Computed values

As measured, Fe5Si3 (P63/mcm) has a band gap of 0 eV (metallic, no gap). eta-Fe5Si3 was studied in vdW-DF-C09, where its computed bandgap equals 0.00 eV.
Within PBE, Hf2ZrTiO8 in I-4 is found to have a computed bandgap of 3.48 eV.
Within HSE06@PBE, BiPO5 in Cc is found to have a computed bandgap of 3.53 eV.
Within HSE06@PBE, Li2TaNbO6 in C2 is found to have a computed bandgap of 5.79 eV.
In3GaN4 in P3m1 was studied in vdW-DF-cx (remark: doubtful: so small a gap may close between the k-points), where its computed bandgap equals 0.02 eV.
Within HSE06@PBE, CdSiMoO6 in P312 (+3.6% [1-100] uniaxial strain) is found to have a computed bandgap of 3.50 eV.
TiNiSi4 in R-3m was studied in r2SCAN, where its computed bandgap equals 0.00 eV.
TaWS3Se in P3m1 was studied in r2SCAN+rVV10, where its computed bandgap equals 0.00 eV.
Experiment gives LaAlO3 (perovskite, R-3c) a band gap of 5.6 eV. LaAlO3 in I4/mcm was studied in PBE, where its computed bandgap equals 3.57 eV.
As measured, unstrained Ta2O5 (phase not stated) has a band gap of 4.0 eV (approximate). Ta2O5 in Cmmm (+1% biaxial strain in the (100) plane) was studied in GW (G0W0 from PBE), where its computed bandgap equals 3.38 eV.
TaNb3Bi4 in Pmm2 (under 1.5 GPa pressure) was studied in mBJ, where its computed bandgap equals 0.00 eV.
InGaPAs in R3m was studied in PBE0@PBE, where its computed bandgap equals 1.36 eV.
In the lab, Ga2PAs (alloy, F-43m) shows a band gap of 2.0 eV (300 K). Within HSE06@PBE, Ga2PAs in Pm is found to have a computed bandgap of 1.92 eV.
Within PBE, GeP3 in R-3m (under 2 GPa pressure) is found to have a computed bandgap of 0.00 eV.
WMoO6 in P4/mmm (under 8 GPa pressure) was studied in vdW-DF-cx, where its computed bandgap equals 0.00 eV.
As measured, SnSe2 (P-3m1) has a band gap of 1.02 eV. Within LDA, 4H-SnSe2 (remark: doubtful: the gap is so narrow that the bands may be crossed or inverted) is found to have a computed bandgap of 0.02 eV.
Measurements on Al0.5In0.5N (alloy, wurtzite, P63mc) find an optical gap of 2.56 eV (film, sputtered on sapphire, degenerate n-type 10^20-10^21 cm-3, Burstein-Moss shifted). InAlN2 in R3m was studied in PBEsol, where its computed bandgap equals 0.74 eV.
Within revPBE, NiRu in P4/mmm is found to have a computed bandgap of 0.00 eV.
Experimentally, RuSi (P213) has a band gap of 0.26 eV (electrical transport). Within LAK, FeSi-type RuSi is found to have a computed bandgap of 0.38 eV.
Within rVV10, Ge2Au2Te5 in P-3m1 (fixed Ge2Sc2Te5 cell) is found to have a computed bandgap of 0.00 eV.
Within PBEsol, Al2SbAs in P-4m2 (P222 order) is found to have a computed bandgap of 0.62 eV.
Within HSE06@PBE, Mg2Cd4S3Se3 in P3m1 (under 6 GPa pressure) is found to have a computed bandgap of 2.07 eV.
A sheet of Bi3SbTe6 (+1.5% biaxial strain in its plane) was studied in PBEsol, where its computed bandgap equals 0.68 eV.
Within HSE06@PBE, Pb2ZrSnO6 in Pmm2 (-0.75% [100] uniaxial strain) (remark: doubtful: the k-points may have missed a band edge, or a crossing of bands) is found to have a computed bandgap of 3.94 eV.
CsHSO4 in P21/c was studied in HSE06@PBE, where its computed bandgap equals 7.57 eV.
Within r2SCAN+rVV10, LaGaIn2O6 in R3 is found to have a computed bandgap of 2.62 eV.
Within PBEsol, Sn2Pb2Se3Te in P4/mmm is found to have a computed bandgap of 0.00 eV.
Experiment gives ZnS0.5Te0.5 (alloy) a band gap of 2.36 eV. Within PBEsol, Zn2TeS in P-4m2 is found to have a computed bandgap of 0.79 eV.
TaSTe in P-6m2 was studied in PBE+D3(BJ), where its computed bandgap equals 0.00 eV.
Ga4SeS3 in P3m1 (under 4 GPa pressure) was studied in LDA, where its computed bandgap equals 0.95 eV.
Sr3HfTi2O9 in P-3m1 (under biaxial strain of +3% in the (0001) plane) was studied in HSE06, where its computed bandgap equals 3.46 eV.
Within HSE06, Ga3AlAs2P2 in Cm is found to have a computed bandgap of 2.06 eV.